Simulation summary

Crystal	Space group	Case	Functional	Remark	Result	experimental value
AuRbCsBr	F-43m	-	DFT-r2SCAN	-	electron effective mass 0.45 electron masses	-
BaCdF4	Cmc21	-	DFT-PBEsol	-	calculated band gap 3.89 eV	-
InCr$_{2}$B$_{2}$	Cmmm	-	DFT-PBEsol	-	bulk modulus 197 GPa	-
ordered Ba$_{0.5}$Sr$_{0.5}$WO$_{4}$	I-4m2	-	r2SCAN-L	-	calculated band gap 4.57 eV	-
GaAlCdSe$_{3}$Te	P1	+3% (100) biaxial strain	DFT-r2SCAN	-	longest distance from Ga to its first shell of neighbours 2.627 Å; strain normal to the (100) plane -2.308 %	-
Ga$_{2}$Cu$_{3}$	C2/m	-	DFT-PBEsol	-	lattice constant a 8.180 Å; lattice constant b 3.634 Å; lattice constant c 5.886 Å; density 8.637 g/cm³; mean distance to the nearest neighbour 2.530 Å; β of the conventional cell 133.5 °	-
PbSi$_{7}$C$_{8}$	R3m	-	DFT-HSE06	-	electron effective mass 0.49 electron masses	-
black elemental phosphorus	Cmce	[100]–[001] shear strain: +1.5%	DFT (LDA)	without LO-TO splitting	highest zone-center phonon 465 cm⁻¹	unstrained P (orthorhombic A17 black phosphorus, Cmce): highest zone-centre phonon 467 cm⁻¹ (Raman)
FeRh2Pb	I4/mmm	-	DFT-r2SCAN	-	volume 15.7 Å³ per atom	-
GaCo$_{2}$Sc$_{3}$	P4/mmm	-1.2% strain applied along the [001] axis	PET-OMat-S (machine-learned potential)	-	volume 16.5 Å³ per atom	-
NaFeI4	I-4	-	MACE-MPA-0 (machine-learned potential)	not the ground state; doubtful: it relaxed to a cell whose proportions differ from the given one's by over 8%	shear modulus (Hill average) 2.83 GPa; Young's modulus (Hill average) 7.22 GPa; elastic constant C11 7.69 GPa; elastic constant C12 3.14 GPa; elastic constant C13 4.46 GPa; elastic constant C33 9.97 GPa	-
VNICl$_{3}$	P-1	-	mBEEF	doubtful: it includes the strain energy of another functional's geometry	formation energy -0.77 eV per atom	-
Tl$_{2}$Ca$_{2}$SrAs$_{4}$	C2/m	in the unit cell of SrCa$_{2}$In$_{2}$As$_{4}$	DFT-PBEsol	-	density of states within about 0.2 eV of the Fermi level 0.082 states/eV per atom	-
Pt$_{2}$Nb	Immm	-	DFT-HSE06	-	volume 15.6 Å³ per atom	volume 15.60 Å³/atom (diffraction)
Mg$_{2}$Pd$_{2}$Sc	P-3m1	-	DFT-HSE06	-	density of states within about 0.2 eV of the Fermi level 0.459 states/eV per atom; shear modulus (Hill average) 24.34 GPa; Young's modulus (Hill average) 66.21 GPa; elastic constant C11 113.7 GPa; elastic constant C12 68.89 GPa; elastic constant C13 58.22 GPa	-
Zn$_{3}$S$_{2}$Te	P3m1	-1.5% (0001) biaxial strain	WC	doubtful: the gap is so narrow that the bands may be crossed or inverted	calculated smallest direct gap 0.128 eV	-